Computed values

Formula; Symmetry; Case; Functional; Result; measured
cesium hexachloroniobate(V); F4̄3m; start: r²SCAN; G₀W₀@r2SCAN; "least direct gap by G0W0 from r2SCAN 4.60 eV; excess of the least direct gap over the band gap by G0W0 from r2SCAN 0.01 eV"; -
Sr2SnTe3; Imm2; start: r²SCAN; G₀W₀@r2SCAN; "least direct gap by G0W0 from r2SCAN 1.41 eV; excess of the least direct gap over the band gap by G0W0 from r2SCAN 0.00 eV"; -
silver nitrite; Imm2; start: r²SCAN; G₀W₀@r2SCAN; "least direct gap by G0W0 from r2SCAN 4.07 eV; excess of the least direct gap over the band gap by G0W0 from r2SCAN 0.51 eV"; -
AgRhP₂S₆; P3̄1c; start: r²SCAN; G₀W₀@r2SCAN; "least direct gap by G0W0 from r2SCAN 1.70 eV; excess of the least direct gap over the band gap by G0W0 from r2SCAN 0.04 eV"; -
SrZr₂SnS₆; P2₁/m; start: r²SCAN; G₀W₀@r2SCAN; "least direct gap by G0W0 from r2SCAN 1.92 eV; excess of the least direct gap over the band gap by G0W0 from r2SCAN 0.00 eV"; -
CsLiSi2; Fd-3m; start: r²SCAN; G₀W₀@r2SCAN; "least direct gap by G0W0 from r2SCAN 1.59 eV; excess of the least direct gap over the band gap by G0W0 from r2SCAN 0.00 eV"; -
SiAsH; R-3; start: r²SCAN; G₀W₀@r2SCAN; "least direct gap by G0W0 from r2SCAN 3.48 eV; excess of the least direct gap over the band gap by G0W0 from r2SCAN 0.27 eV"; -
Al3PSe3; Pc; start: r²SCAN; G₀W₀@r2SCAN; "least direct gap by G0W0 from r2SCAN 2.89 eV; excess of the least direct gap over the band gap by G0W0 from r2SCAN 0.00 eV"; -
alpha-SnSe; Pnma; -; G₀W₀@r2SCAN; "least direct gap by G0W0 from r2SCAN 1.76 eV; excess of the least direct gap over the band gap by G0W0 from r2SCAN 0.33 eV"; smallest direct gap = 1.07 eV (orthorhombic (GeS-type, Pnma), single crystal, 20 K, photoreflectance)
cesium strontium chloride; Cmcm; start: r²SCAN; G₀W₀@r2SCAN; "least direct gap by G0W0 from r2SCAN 8.54 eV; excess of the least direct gap over the band gap by G0W0 from r2SCAN 0.00 eV"; -
LiAgPdI₆; P312; start: r²SCAN; G₀W₀@r2SCAN; least direct gap by G0W0 from r2SCAN 0.97 eV; -
SrSnN₂; R3̄m; -; G₀W₀@r2SCAN; "least direct gap by G0W0 from r2SCAN 2.08 eV; excess of the least direct gap over the band gap by G0W0 from r2SCAN 0.00 eV"; -